DFT results

When CdGeS2 [I4/mcm] is calculated with PBE+D3(BJ), the DOS at the Fermi level is 0.357 states/eV per atom.
When cubic PbHfO3 [Pm-3m] (at 4 GPa, started as Pmmm) is calculated with DFT (LDA), the enthalpy relative to the Pm-3m phase is 0.00 meV per atom.
We ran DFT-PBE on ReWO6 [P4/mmm] (under 12 GPa) (remark: doubtful) and found that its min. Re–1NN distance is 1.860 angstrom.
We ran PBE+D3(BJ) on AlGa4In3Se8 [P3m1] (under uniaxial strain of +1% in the [1-100] direction) and found that its calculated lowest direct bandgap is 0.541 eV.
When SnLi3C2 [Imm2] is calculated with DFT-PBE, the V/N is 17.4 Å^3/atom.
When SiO2 [Pna21] (+3% (001) biaxial strain) is calculated with PET-MAD-S 1.6 (machine-learned potential), the E_strained − E_unstrained is 4.096 meV per atom and the average in-plane stress (tensile positive) is 1.439 GPa.
We ran DFT-r2SCAN on AlMn [Pm-3m] (remark: not the ground state; doubtful: it includes the strain energy of another functional's geometry) and found that its E_f is -0.14 eV per atom. When AlMn (phase not stated) is measured, the formation enthalpy is -43.4 kJ/mol.
When Co2WTi [P4/mmm] is calculated with MACE-MPA-0 (machine-learned potential), the Voigt–Reuss–Hill shear modulus is 84.48 GPa, the polycrystalline Young's modulus (Hill) is 224.8 GPa, the elastic stiffness c11 is 355.4 GPa, the elastic stiffness c12 is 139.0 GPa, the elastic stiffness c13 is 185.8 GPa and the elastic stiffness c33 is 261.4 GPa.
We ran DFT-PBEsol on Mo2WN3 [P-3m1] (+1% (0001) biaxial strain) and found that its V/N is 10.0 Å^3/atom.
We ran DFT-r2SCAN on CoPdNi [P3m1] (-3% biaxial strain in the (11-20) plane) and found that its calculated E_g is 0.00 eV.
When PbBaO2 [Pma2] (under uniaxial strain of +3% in the [100] direction, other dimensions fixed) is calculated with HSE06@PBE, the calculated lowest direct bandgap is 2.461 eV.
We ran DFT-r2SCAN on IrRu3O8 [Cmmm] (+2% (010) biaxial strain) (remark: doubtful) and found that its largest O–ligand distance in the first coordination shell is 2.028 angstrom.
When NaAgCl2 [R-3m] is calculated with LAK (remark: doubtful: it includes the strain energy of another functional's geometry), the E_f is -1.49 eV per atom.
We ran DFT-PBEsol on GeHf2N4 [P21/m] (remark: without LO-TO splitting) and found that its highest-frequency Γ mode without LO–TO splitting is 886 cm⁻¹.
We ran DFT-PBE on TaScB4 [Pmmm] (-1.5% (001) biaxial strain) and found that its V/N is 9.2 Å^3/atom.
We ran MACE-MPA-0 (machine-learned potential) on VCo2AlO6 [R3] and found that its elastic stiffness c11 is 10.20 GPa, its elastic stiffness c12 is 358.7 GPa, its elastic stiffness c13 is 111.9 GPa, its elastic stiffness c33 is 255.3 GPa and its elastic stiffness c44 is -71.45 GPa.
When AuSrAs [P63/mmc] (+3% (10-10) biaxial strain) is calculated with vdW-DF-C09, the E_strained − E_unstrained is 14.57 meV per atom and the average in-plane stress (tensile positive) is 3.021 GPa.
When CuBS2 [I-42d] (+2.4% biaxial strain in the (001) plane) is calculated with GLLB-SC, the hole effective mass m_h* harmonically averaged over directions is 0.606 m₀.
We ran DFT-PBE on GaTiO3 [R3c] and found that its net spin moment is 0.20 μ_B/atom.
When CoNiGeSi [Pm] is calculated with PET-OMat-S (machine-learned potential), the V/N is 12.7 Å^3/atom.
When CuCo [P-6m2] (under uniaxial strain of +2% in the [11-20] direction) is calculated with DFT (LDA), the net spin moment is 0.79 μ_B/atom.
When Al2TeSe [R3m] is calculated with PBE+D4 (remark: doubtful), the conduction-band effective mass is 0.39 m₀.
We ran PET-OMat-S (machine-learned potential) on GeBi2SeTe3 [Imm2] and found that its V/N is 35.3 Å^3/atom.
When Ge2SSe [P21/m] (under uniaxial strain of +1.5% in the [010] direction) is calculated with DFT (LDA), the conduction-band effective mass is 0.18 m₀.
We ran DFT-PBE on LuLaO3 [P3m1] (sheared by +6.75% between the [0001] and [1-100] axes) (remark: doubtful) and found that its min. O–1NN distance is 2.137 angstrom.
When Hg2BiI [R3m] is calculated with DFT-PBE, the E_f is -0.10 eV per atom.
When Cs2O [R-3m] is calculated with revPBE+D3(BJ) (remark: doubtful: it relaxed to a cell whose proportions differ from the given one's by over 8%), the V/N is 35.3 Å^3/atom. Experiment gives it a volume of 33.10 Å³/atom (diffraction).
We ran DFT-PBE on RuReTa2 [Fm-3m] and found that its lowest ω_opt(Γ) (< 0 if imaginary) is 150.2 cm⁻¹.
When cubic BaSnO3 [Pm-3m] is calculated with DFT (LDA), the Voigt–Reuss–Hill shear modulus is 103.8 GPa, the polycrystalline Young's modulus (Hill) is 257.3 GPa, the elastic stiffness c11 is 309.6 GPa, the elastic stiffness c12 is 91.72 GPa and the elastic stiffness c44 is 100.5 GPa. In experiments on it, the shear modulus is 99.9 GPa (cubic, ceramic) and the Young's modulus is 244 GPa (cubic, ceramic).
We ran RPBE on Ru2RbO6 [Fd-3m] and found that its DOS near E_F (about ±0.4 eV) is 0.740 states/eV per atom.
We ran TPSS on GeSiO4 [P-421m] and found that its E_f is -2.20 eV per atom.
We ran DFT-r2SCAN on Na2NiO2 [Immm] (+3% uniaxial strain along [100]) and found that its lowest ω_opt(Γ) (< 0 if imaginary) is 150.1 cm⁻¹.